juangodoyite (Na2CuC2O6) (P21/c): theory against experiment

### Density
| source | value | notes |
|---|---|---|
| DFT (PBE) | 2.838 g/cm³ | calculated |
| experiment | 2.984 g/cm³ | juangodoyite, powder, calculated from X-ray cell |

### Volume
| source | value | notes |
|---|---|---|
| SevenNet-0 (machine-learned potential) | 12.19 Å³/atom | calculated |
| DFT (PBE) | 12.21 Å³/atom | calculated |
| experiment | 11.52 Å³/atom | 120 K, diffraction |
| experiment | 11.61 Å³/atom | diffraction |